Calculated properties

With r2SCAN, we obtain for a (10-12)-oriented Ta7Cu3O19 surface (space group P63/m) (remark: may be polar) a surface energy per unit area of 1.44 J m⁻². With r2SCAN, we obtain for a (0001)-oriented BeKP surface (space group P63/mmc) (remark: may be polar) a surface energy per unit area of 1.17 J m⁻². Calculations on Zr2Si3Te (space group Cmcm) with r2SCAN yield a bulk modulus K of 56 GPa. With r2SCAN+rVV10, we obtain for a (023)-oriented AcYSe3 surface (space group Cmcm) a surface energy per unit area of 0.80 J m⁻². With r2SCAN, against HSE06's band edges, we obtain for a substitutional Cu impurity at the Be site in Be2ZnTe3 (space group Cc) a deepest defect transition level, from the nearer of the VBM and CBM of 0.32 eV and a Cu acceptor level above the valence band maximum of 0.32 eV. With r2SCAN, we obtain for SnIn15MgK15O32 (space group Cm) a formation energy of -1.81 eV/atom. Calculations on the (001) surface of Lu3SeS (space group P4/nmm) with r2SCAN+D4 yield a surface energy per unit area of 0.38 J m⁻². Calculations on Ca2SrGeS4 (space group Pm) with DD-r2SCANH with spin-orbit coupling yield a calculated bandgap of 2.20 eV. Calculations on Zr4MnN5 (space group I4/m) with r2SCAN yield a bulk modulus K of 244 GPa. With r2SCAN, with the LDA for the positron, we obtain for Mg3AsN (space group Imma) a bulk positron lifetime of 166 ps. Calculations on HfAg2O3 (space group C2/m) with r2SCAN yield a magnetic moment of 0.00 Bohr magnetons per atom. With r2SCAN+U, we obtain for Ni15Y16PbO56 (space group R-3m) a magnetic moment of 0.00 Bohr magnetons per atom. Calculations on CdZn3O4 (space group Pmn21) with the study of doping limits (r2SCAN, against HSE06's band edges) yield a lowest Fermi level attainable by p-type doping, referenced to the VBM of 0.15 eV and an n-type Fermi-level pinning position below the conduction band edge of -1.72 eV. With r2SCAN, we obtain for a (010)-oriented NaSbO2 surface (space group C2/c) a valence band maximum below the vacuum level of 4.67 eV. Calculations on a (0001)-oriented ZnBeAsI surface (space group P3m1) with r2SCAN+rVV10 (remark: from the mean of two unlike faces) yield a χ (semilocal DFT) of 2.91 eV and a depth of the valence band maximum below the vacuum level in semilocal DFT of 3.96 eV. Calculations on a substitutional Sn impurity at the Bi site in MgBi2S4 (space group C2/m) with the study of a defect (r2SCAN+rVV10, against HSE06's band edges, with one trapped carrier's self-interaction removed) yield a defect formation energy at mid-gap under the most favorable growth conditions of 0.30 eV. With HSE06, we obtain for Al7GaMn3CaTe16 (space group P1) a magnetic moment of 0.00 Bohr magnetons per atom. With PBEsol, we obtain for SmYGe2 (space group Pmn21) a V/N of 22.6 Å³ per atom. Calculations on Be7HgTe8 (space group P3m1) with G0W0 with spin-orbit coupling yield a calculated bandgap of 2.07 eV. Calculations on a (111)-oriented AgNiLa4 surface (space group F-43m) (spin polarisation off) with r2SCAN yield a surface energy per unit area of 0.83 J m⁻². With r2SCAN, we obtain for Be3ZnSe3S (space group Pmn21) a volumetric mass density of 4.23 g/cm^3, a decomposition energy ΔE_d (compound minus competing phases) of 34 meV atom⁻¹ and a cohesive energy E_c of 3.88 eV/atom. With r2SCAN, we obtain for ordered In0.2Al0.8N (space group I-4) a V/N of 11.3 Å³ per atom. With r2SCAN, we obtain for NbAlTe (space group P4/nmm) a formation energy of -0.36 eV/atom. With r2SCAN, we obtain for a (10-11)-oriented Sn6Mn6Hf surface (space group P6/mmm) a surface energy per unit area of 0.94 J m⁻². Calculations on IrCo5Ta2 (space group P4/mmm) with r2SCAN yield a bulk modulus K of 258 GPa. With G0W0 with spin-orbit coupling, we obtain for ordered Mg0.75Cd0.25S (space group Pm-3m) a calculated bandgap of 1.94 eV. Calculations on Bi2CaO5 (space group Pbca) with r2SCAN (remark: with most of the surface rearranged) yield an elongation of the equilibrium morphology of 1.07, a flatness of the minimum-surface-energy crystal shape of 1.08, a Wulff area fraction of the main facet family of 27 %, an area-averaged γ of the equilibrium crystal shape (ECS) of 0.76 J m⁻², a formation energy ΔE_f for a 5 nm crystallite of -1.580 eV/atom and a sphericity of the Wulff shape of 0.95. With r2SCAN, we obtain for chalcopyrite In0.5Ga0.5As a V/N of 25.5 Å³ per atom. Calculations on V2Ni2SrO8 (space group R-3) with r2SCAN+U yield a calculated bandgap of 3.14 eV. Calculations on beta-InSe with r2SCAN yield a bulk modulus K of 19 GPa. Experimentally, InSe (3-layer polytype, R3m) has a bulk modulus of 24 GPa (single crystal, single-crystal X-ray diffraction under pressure). Calculations on KNaCu2Se2 (space group P-3m1) with HSE06 yield a V/N of 22.3 Å³ per atom. Calculations on Nb3SrO6 (space group P-6) with r2SCAN yield a volumetric mass density of 5.37 g/cm^3, a decomposition energy ΔE_d (compound minus competing phases) of 86 meV atom⁻¹, a cohesive energy E_c of 6.61 eV/atom and a D(E_F) of 0.19 per eV per atom.